Crystal, Symmetry, lab value, Theory, Remark, Result
tetragonal Au2KP, #122, -, SCAN, -, hole mass (harmonic mean over directions) 0.298 m_e
tetragonal Fe2MnSi, #123, Fe2MnSi (Fm-3m): volume 10.92 Å³/atom (diffraction), DFT (r2SCAN), doubtful, volume 11.8 Å³ per atom